Simulation summary

ordered In1.5Al0.5O3 (R3) by DFT (LDA) → calculated widest gap near the Fermi level 1.912 eV, calculated gap between filled and empty levels 1.912 eV
Ba3TiMoO8 (R3m), neutral Ba vacancy (10-fold site), 26-atom cell by DFT-PBEsol (remark: doubtful: the moment doesn't fit the electron count, so bands are partly filled on this k-mesh) → calculated widest gap near the Fermi level 3.022 eV, calculated gap between filled and empty levels 0.000 eV
ordered Sn1.5Ge1.5N4 (R-3m), neutral native nitrogen interstitial (N_i), 28-atom simulation cell by DFT-PBEsol → calculated widest gap near the Fermi level 0.234 eV, calculated gap between filled and empty levels 0.000 eV
ordered Ga0.5Al1.5O3 (Cm), neutral aluminum vacancy (V_Al) (site 1 of 3), 30-atom simulation cell by DFT-PBE → calculated widest gap near the Fermi level 3.178 eV, calculated gap between filled and empty levels 0.020 eV; vs expt.: Ga0.5Al1.5O3 (alloy, R-3c): band gap = 7.88 eV (film, XPS energy-loss onset)
NaSb (P21/c) by DFT (r2SCAN) (remark: doubtful: the k-points may have missed a band edge, or a crossing of bands) → calculated widest gap near the Fermi level 0.748 eV, calculated gap between filled and empty levels 0.748 eV; vs expt.: band gap = 0.8 eV (monoclinic, approximate)
wurtzite GaN (P63mc), neutral Ga-on-N antisite, under +0.75% of biaxial strain in the (0001) plane, 36-atom cell by DFT (r2SCAN) (remark: doubtful: the cell isn't fully relaxed) → calculated widest gap near the Fermi level 0.828 eV, calculated gap between filled and empty levels 0.000 eV; vs expt.: undoped GaN (2H, P63mc): band gap = 3.5 eV (2 K, gap at Gamma)
ScCu3In2O6 (C2/m) by DFT-PBEsol → calculated widest gap near the Fermi level 1.104 eV, calculated gap between filled and empty levels 1.104 eV
SiCO4 (P21), aluminum incorporated on the carbon sublattice (Al_C), 1 in every 4 substituted by DFT-PBEsol → calculated widest gap near the Fermi level 5.844 eV, calculated gap between filled and empty levels 0.000 eV
Be3MgO4 (Cm), neutral magnesium-on-beryllium antisite (Mg_Be) (site 3 of 3), 32-atom simulation cell by HSE06@PBE → calculated widest gap near the Fermi level 7.223 eV, calculated gap between filled and empty levels 7.223 eV
Ge3Si3N8 (C2), neutral Si vacancy (site 1 of 2), 28-atom cell by WC → calculated widest gap near the Fermi level 2.157 eV, calculated gap between filled and empty levels 0.000 eV
ordered W0.5Mo0.5SSe, ultrathin sheet, in-plane strain εxx = εyy = +2.25% by GFN1-xTB (tight binding) → calculated widest gap near the Fermi level 1.693 eV, calculated gap between filled and empty levels 1.693 eV
YAlO3 (R32), neutral O vacancy (next to 2 Al and 2 Y), 40-atom cell by HSE06@PBE → calculated widest gap near the Fermi level 3.630 eV, calculated gap between filled and empty levels 2.096 eV